## Bi2Te3-type In2Te3 (space group No. 166), P = 1 GPa
PBEsol+D3(BJ) results
computed band gap: 0.00 eV
measured: In2Te3 (sphalerite, high-temperature, F-43m) at ambient pressure: band gap 1.0 eV (298 K, approximate)

## Cu7PtAu (space group Imm2), +2.4% biaxial strain in the (100) plane
EAM (force field) results
energy relative to the unstrained cell: 6.666 meV/atom
mean in-plane stress, positive in tension: 3.477 GPa

## MgZr2Pt9 (space group P4/mmm), -1% biaxial strain in the (110) plane
r2SCAN results
density of states within about 0.4 eV of the Fermi level: 0.503 states/eV per atom
energy relative to the unstrained cell: 3.853 meV/atom
mean in-plane stress, positive in tension: -3.961 GPa

## B5PAs3Sb (space group No. 160), (10-10)-plane biaxial strain: +3%, cell clamped out of plane
MACE-MPA-0 (machine-learned potential) results
energy relative to the unstrained cell: 27.14 meV/atom
mean in-plane stress, positive in tension: 9.124 GPa

## SrClI (space group No. 12), in the CaClI lattice
vdW-DF2 results
computed smallest direct gap: 3.968 eV

## Al5GaN5As (space group No. 1), (001) plane strained biaxially by +1.2%
DD-PBE0 results
computed band gap: 1.97 eV

## RuPd3Ir2Si3 (space group No. 38)
PBEsol results
formation energy: -0.53 eV per atom

## CuNi2In2 (space group P-3m1)
r2SCAN results
density: 8.623 g/cm³
mean distance to the nearest neighbour: 2.522 Å
lattice constant a: 4.154 Å
lattice constant c: 5.290 Å
mean distance from the Ni site to its 11 nearest neighbours: 2.650 Å

## ε-InSe
DD-r2SCANH results
computed smallest direct gap: 1.493 eV
measured: band gap 1.31 eV (4 K, near-band-edge photoluminescence peak)

## Ti2TaV3C4 (space group P-3m1)
HSE06 results
net magnetic moment: 0.26 μB per atom

## ordered Hf0.5Zr0.5Mo2O8 (space group No. 5), P = 5 GPa
HSE06 results
computed smallest direct gap: 4.441 eV

## Zr3S3Se2Te (space group No. 156)
rev-vdW-DF2 results
formation energy: -1.29 eV per atom